Within DFT (PBE), NbSiC2 (space group R3m) is found to have an electronic density of states near the Fermi level (within about 0.2 eV) of 0.470 states/eV per atom and a mean magnitude of the group velocity on the Fermi surface of 3.297 10⁵ m/s. Within PET-OMat-S (machine-learned potential), RuCoPdSi6 (space group P3m1) is found to have an E_form of -0.3 eV/atom. Within LDA+U, ZnF2 (space group Fm-3m) is found to have a volume of 9 A^3/atom. When ZnF2 (P42/mnm) is measured, the volume is 11.56 Å³/atom (diffraction). KLiTaNbO6 (space group R3) was studied in SevenNet-0 (machine-learned potential), where its lowest zone-centre optic mode frequency (negative when imaginary) equals 38.08 cm^-1.